{"compound": "pyrite-type PdAs2", "method": "WC", "lowest optical-branch frequency at the BZ center (negative for an imaginary mode) [cm^-1]": 88.62}
{"compound": "SrCdAsF", "space_group": "P4/nmm", "method": "SevenNet-l3i5 (machine-learned potential)", "lowest optical-branch frequency at the BZ center (negative for an imaginary mode) [cm^-1]": 49.54}
{"compound": "Al2CuInO4", "space_group": "P-6m2", "method": "GGA-PBE", "lowest optical-branch frequency at the BZ center (negative for an imaginary mode) [cm^-1]": 57.59}
{"compound": "MoNbTa2P4", "space_group": "P3m1", "method": "PET-OMat-S (machine-learned potential)", "lowest optical-branch frequency at the BZ center (negative for an imaginary mode) [cm^-1]": 106.7}
{"compound": "PbSiP2", "space_group": "R3m", "method": "PET-OMAD-S+D3(BJ) (machine-learned potential)", "lowest optical-branch frequency at the BZ center (negative for an imaginary mode) [cm^-1]": 47.89}
{"compound": "Ag2CuAl", "space_group": "Pmm2", "method": "GGA-PBEsol", "lowest optical-branch frequency at the BZ center (negative for an imaginary mode) [cm^-1]": 80.17}
{"compound": "beta-HfNCl", "system": "(0001) in-plane biaxial strain of +0.8%", "method": "PBE+D3(BJ)", "lowest optical-branch frequency at the BZ center (negative for an imaginary mode) [cm^-1]": 105.9, "⟨ε_∞⟩": 5.154}
{"compound": "β-Li3PO4", "space_group": "Pmn21", "system": "(100) in-plane biaxial strain of +1.5%", "method": "GGA-PBE", "lowest optical-branch frequency at the BZ center (negative for an imaginary mode) [cm^-1]": 154.4, "⟨ε_∞⟩": 2.514, "isotropically averaged refractive index n(λ → ∞)": 1.586, "experiment": "unstrained Li3PO4 (Pmn21): refractive index 1.55 (at 589 nm, least principal value, optical mineralogy)"}
{"compound": "chalcopyrite ZnGeAs2", "system": "+0.5% [001] uniaxial strain", "method": "DFT-LDA", "lowest optical-branch frequency at the BZ center (negative for an imaginary mode) [cm^-1]": 68.21}
{"compound": "TiSi", "space_group": "Cmmm", "system": "-2% [001] uniaxial strain", "method": "GGA-PBEsol", "lowest optical-branch frequency at the BZ center (negative for an imaginary mode) [cm^-1]": 159.2}
{"compound": "Sn2PbSrO6", "space_group": "P4/mmm", "method": "SevenNet-0 (machine-learned potential)", "lowest optical-branch frequency at the BZ center (negative for an imaginary mode) [cm^-1]": -92.21}
{"compound": "NbHfSi4", "space_group": "Amm2", "method": "PET-OMAD-S (machine-learned potential)", "lowest optical-branch frequency at the BZ center (negative for an imaginary mode) [cm^-1]": 121.1}